First-principles data

GW (G0W0@PBE) run on SnPtS4 (space group No. 10) finished: calculated electronic band gap = 1.39 eV
PBE0 run on ordered Hf0.75Ti0.25O2 (space group No. 115), pressure: 16 GPa finished: calculated electronic band gap = 4.58 eV
DFT-PBE run on Ge2NBr (space group No. 31), in the Ge2NCl lattice finished: calculated electronic band gap = 0.46 eV
DFT-PBE run on NbWSe4, sheet, +1.5% biaxial strain in its plane finished: calculated electronic band gap = 0.00 eV
r²SCAN0 run on Pb2ZrTiO6 (PZT 50/50) (space group No. 25) finished: calculated electronic band gap = 4.73 eV
GW (G0W0@PBE) run on ordered MgS0.5Se0.5 (space group No. 156), uniaxially strained by +1% along [0001] finished: calculated electronic band gap = 4.37 eV
DFT-HSE06 run on BN (boron nitride) (space group No. 187), ε_biax = +3% in the (0001) plane, all other strains zero finished: calculated electronic band gap = 5.50 eV; vs expt.: unstrained BN (P-6m2): optical gap = 6.04 eV (deep-UV cryogenic micro-photoluminescence of the exciton)
DFT (LDA) run on HfSSe (space group No. 164), P-3m1 ordering, 38% unlike pairs finished: calculated electronic band gap = 0.17 eV